First-principles data

crystal; symmetry; system; observed; theory; remark; result
GeSi11; Cm, No. 8; -1.6% biaxial strain in the (001) plane; -; LDA; -; atomic volume 19.3 A^3/atom
CoPtNi; Imm2, No. 44; +1.5% uniaxial strain along [100]; -; vdW-DF-cx; -; magnetic moment per atom 0.94 Bohr magnetons per atom
BiSbBr; Cm, No. 8; -; -; LDA; doubtful: the gap is so narrow that the bands may be crossed or inverted; calculated minimum direct band gap 0.478 eV
MgCdZn8Se10; P3m1, No. 156; -; -; PBE; -; calculated energy gap 1.00 eV
CdHgSSe; Pmm2, No. 25; +1.2% biaxial strain in the (001) plane; -; PET-OMat-S (machine-learned potential); -; "total energy per atom referenced to zero strain 0.981 meV atom⁻¹; avg. in-plane stress (+ = tension) 0.461 GPa"
CdLa2P2Te; P-6m2, No. 187; -; -; LDA (VWN); -; conduction-band effective mass 0.63 m_e
MoSb; P-6m2; -; -; r2SCAN; -; lowest zone-center optical phonon frequency (negative if imaginary) 236.4 cm^-1
trigonal Se; -; at 6 GPa; -; PBE+D3(BJ); -; lowest zone-center optical phonon frequency (negative if imaginary) 139.6 cm^-1
BiTaTe4; Pmn21, No. 31; -; -; PBE+D3(BJ); -; atomic volume 30.5 A^3/atom
Ge5SiN8; I-4; +3% biaxial strain in the (001) plane; -; PBE; -; atomic volume 11.6 A^3/atom
PbHfTa2Se8; Cm, No. 8; -; -; r2SCAN; doubtful: it includes the strain energy of another functional's geometry; E_form -0.77 eV per atom
rocksalt MgSe; -; -; formation enthalpy = -272 kJ/mol (NaCl type (B1), 298 K); PBE; -; E_form -1.24 eV per atom
CsOs2O6; Fd-3m, No. 227; +1% uniaxial strain along [001]; -; PBE; -; "mass per unit volume 7.420 g/cm3; mean nearest-neighbour (NN) spacing 2.073 Å; shortest Cs nearest-neighbour distance 3.191 Å; largest Cs–ligand distance in the first coordination shell 3.232 Å; average Poisson strain -0.274 %"
CdZr2NiIn; Cmmm; -; -; PBE; -; E_form -0.32 eV per atom
Lu2CdS4 thiospinel; -; -; band gap = 2.5 eV (powder, 300 K, optical); HSE06@PBE; -; calculated minimum direct band gap 2.129 eV
CoNiB; Ima2, No. 46; -; -; PBEsol; -; magnetic moment per atom 0.27 Bohr magnetons per atom
AgCo; P-6m2, No. 187; -; -; EAM (force field); without LO-TO splitting; highest-frequency Γ mode without LO–TO splitting 237 cm^-1
Na5MnSbO6; P-31c; -; -; r2SCAN; -; highest spin magnetic moment among all atomic sites 4.540 Bohr magnetons
CoPtAl; P3m1, No. 156; -; -; PBEsol; -; magnetic moment per atom 0.17 Bohr magnetons per atom
Pb2SnS2Se; Imm2, No. 44; -1% uniaxial strain along [100]; -; PBEsol; -; atomic volume 25.7 A^3/atom
MgHgO2; P3m1, No. 156; -; -; PBEsol; -; "C44 9.18 GPa; Voigt-Reuss-Hill Poisson ratio ν_VRH 0.422; longitudinal sound speed in the polycrystalline material 4.036 km/s"
InVO4; Cmmm, No. 65; -; InVO4 (Cmcm): volume = 13.53 Å³/atom (diffraction); PBE; -; atomic volume 11.6 A^3/atom
spherocobaltite (CoCO3); -; -; -; LDA; -; highest spin magnetic moment among all atomic sites 2.367 Bohr magnetons
ScIn2GaO6; R3, No. 146; -; -; PBE; -; E_form -2.07 eV per atom
CdZnMo2O8; P2, No. 3; +0.8% biaxial strain in the (100) plane; -; PBE0@PBE; -; calculated energy gap 4.72 eV
R-Nb2O5; -; +1% uniaxial strain along [100]; -; PBEsol; -; "orientationally averaged effective hole mass (harmonic average) 1.944 m_e; total energy per atom referenced to zero strain 0.785 meV atom⁻¹; longitudinal stress in uniaxial tension (+) or compression (−) 1.928 GPa"
C; Fd-3m, No. 227; -0.75% biaxial strain in the (111) plane; unstrained C (diamond, Fd-3m): band gap = 5.5 eV (bulk); r2SCAN; -; calculated energy gap 4.27 eV
GaAl3PAs3; R3m; -2% biaxial strain in the (0001) plane; -; PBE; -; calculated minimum direct band gap 1.408 eV
CoNi7Si4; P-3m1, No. 164; -; -; WC; -; D(E) averaged from about 0.4 eV below to about 0.4 eV above EF 0.574 states/eV per atom
CuFe; P-6m2, No. 187; -2% biaxial strain in the (10-10) plane; -; MACE-MPA-0 (machine-learned potential); -; "total energy per atom referenced to zero strain 6.027 meV atom⁻¹; avg. in-plane stress (+ = tension) -4.230 GPa"
AlFeP2S6; -; sheet, -2.4% uniaxial strain along a shortest lattice vector; -; PBEsol; -; magnetic moment per atom 0.30 Bohr magnetons per atom
La6CdInC2; P4/mmm, No. 123; +2.4% biaxial strain in the (110) plane, other dimensions held; -; PBEsol; -; calculated energy gap 0.00 eV